{"compound": "Ca2SeTe", "space_group": "R-3m", "method": "DFT-PBEsol", "calculated Eg (direct) [eV]": 2.352}
{"compound": "AgCu₃O₂", "space_group": "Cmce, no. 64", "system": "(001)-plane biaxial strain: +2%, cell clamped out of plane", "method": "DFT-r2SCAN", "calculated Eg (direct) [eV]": 0.729}
{"compound": "corundum-type In2O3", "space_group": "R-3c", "method": "HSE03", "calculated Eg (direct) [eV]": 2.233, "experimental value": "In2O3 (cubic bixbyite, Ia-3): band gap = 2.7 eV (single crystal, photoemission)"}
{"compound": "HfTiO₄", "space_group": "I4₁md, no. 109", "system": "(001)-plane biaxial strain: +2.25%, cell clamped out of plane", "method": "DFT-HSE06", "calculated Eg (direct) [eV]": 4.035}
{"compound": "ScTaO4", "space_group": "P-4m2", "system": "on the lattice of YTaO4", "method": "DFT-PBE", "calculated Eg (direct) [eV]": 2.738}
{"compound": "HfPtS2Se2", "space_group": "P2/m", "method": "HSEsol", "calculated Eg (direct) [eV]": 1.398}
{"compound": "InGa4As5", "space_group": "Imm2", "system": "-1% biaxial strain in the (001) plane", "method": "DFT-HSE06", "calculated Eg (direct) [eV]": 0.792, "experimental value": "Ga0.8In0.2As (alloy, F-43m): band gap = 1.13 eV (film, 300 K, direct; epitaxial single crystal on (100) GaAs, n = 1e17-1e18 cm-3, electroreflectance)"}
{"compound": "SnPtS₃Se", "space_group": "P3m1, no. 156", "method": "HSE06@PBE", "calculated Eg (direct) [eV]": 1.903}